Simulation summary

Ti2As (P4/nmm); LDA; volume 15.0 Å³/atom
hafnium tin telluride (HfSn₂Te₆) (R3̄), under 2 GPa; HSE06+D3(BJ); volume 28.4 Å³/atom
VFeCoGa intermetallic (F4̄3m), +0.8% equibiaxial strain in (001); PBEsol; volume 11.4 Å³/atom
cesium rubidium selenide (CsRbSe) (P4/nmm); PBEsol; volume 41.0 Å³/atom
lutetium scandium hafnium carbide (LuScHfC₂) (Imm2); rev-vdW-DF2; volume 15.7 Å³/atom
β-silver(I) selenide; SCAN+rVV10; volume 19.5 Å³/atom; vs experiment: volume 19.86 Å³/atom (290 K, diffraction)
lutetium gallium nitride (LuGa₄N₅) (I4/m); r2SCAN; volume 10.3 Å³/atom
Au₂RbPSe₄ (I222); MACE-MPA-0 (machine-learned potential); volume 31.1 Å³/atom